## Os3Re (P63/mmc, hexagonal)
r2SCAN results
volume: 14.2 Å³/atom

## Sc7Ni2Te2 (Imm2)
r2SCAN results
volume: 21.5 Å³/atom

## SrPb3S4 (Cmmm)
HSE06+D3 results
volume: 25.6 Å³/atom

## Tl-2212 (Ba2CaCu2O8Tl2)
r2SCAN results
volume: 15.3 Å³/atom
measured: volume 14.52 Å³/atom (diffraction)